DFT results

Formula, Space group, Case, experimental value, Theory, Remark, V/N [A^3/atom]
SrPbMo2O8, I-4, +0.8% [001] uniaxial strain, -, MACE-MPA-0 (machine-learned potential), -, 15.6
HfMo2Si3C6, P3m1, -, -, PET-OMat-S (machine-learned potential), -, 12.2
Na2Nb2Se3Te, P3m1, -, -, LDA, -, 20.8
TaPd5Si, P4/mmm, -, -, r2SCAN+D3(BJ)-ATM, -, 15.1
Pb2ZnS2Se, Cmc21, -, -, r²SCAN, -, 28.9
SnZnSeTe, P6_3mc, -, -, LDA, -, 27.7
W3Se4STe, Cm, at 4 GPa, -, PET-MAD-S 1.6+D3(BJ) (machine-learned potential), -, 19.4
CrPTe3, C2/m, (001) in-plane biaxial strain of -2%, -, rev-vdW-DF2, -, 26.4
TaP, I4_1md, -, -, LDA, -, 15.2
C18H16S2, P2_1/c, under 3 GPa pressure, "C18H16S2 (P21/c) at ambient pressure: volume 10.58 Å³/atom (300 K, diffraction)", HSE06+D3(BJ), doubtful: the cell isn't fully relaxed, 8.4
Sc2GeSe4, P1, P1 order with 50% unlike pairs, -, PBEsol, -, 23.3
NiCr2S4, Fd-3m, -, -, PET-OMat-S (machine-learned potential), -, 16.3
ordered Sn0.5Ge0.5Pb2, Cm, under 2 GPa pressure, -, r²SCAN, -, 35.5
InScSe2, C2/m, -, -, r²SCAN, -, 26.0
ordered Cd0.2Hg0.8Se0.4Te0.6, I-4m2, -, -, SevenNet-l3i5 (machine-learned potential), -, 34.4
IrBiO4, C2/c, -, -, BEEF-vdW, -, 12.9
C6H2B2Cl2O4, P-1, under 4 GPa pressure, "C6H2B2Cl2O4 (P-1) at ambient pressure: volume 13.04 Å³/atom (100 K, diffraction)", vdW-DF2, -, 11.2
ReAgF6, R-3, -, -, r²SCAN, doubtful, 14.8
Bi2O2Se, I4/mmm, +1.5% [100] uniaxial strain, unstrained Bi2O2Se (I4/mmm): volume 18.49 Å³/atom (diffraction), HSE06, -, 18.5
alpha-SnSe, -, -, SnSe (Fm-3m): volume 27.27 Å³/atom (diffraction), rev-vdW-DF2, -, 27.4
Ru2HfGe2, I4/mmm, -, -, rVV10, -, 17.3
PtS, P4_2/m, (100) in-plane biaxial strain of +1%, unstrained PtS (P42/mmc): volume 18.36 Å³/atom (diffraction), r²SCAN, -, 17.4
In3AlP4, R-3m, -3% uniaxial strain along [0001], -, r²SCAN, -, 19.4
Ba2LuBiO6, R-3, -, -, BEEF-vdW, -, 16.1
Ti3CoBi, P2_1/m, -, -, PBEsol, -, 17.4
LaNi2TaO6, R3, -, -, PBEsol, -, 11.4
RuTiTaO6, P42nm, -, -, SOGGA, -, 10.8
In2AlN3, P3m1, +1% [0001] uniaxial strain, -, PET-MAD-S 1.6 (machine-learned potential), -, 13.8
MoPt3, Pmmm, -, -, PBEsol, -, 14.9
C16H12O2, P2_1/c, -, "volume 9.68 Å³/atom (296 K, diffraction)", rVV10, -, 9.6
Pt2S3Te, P3m1, -, -, rVV10, -, 20.7
NiPdHg2, P4/mmm, -, -, MS-PBEl, -, 16.3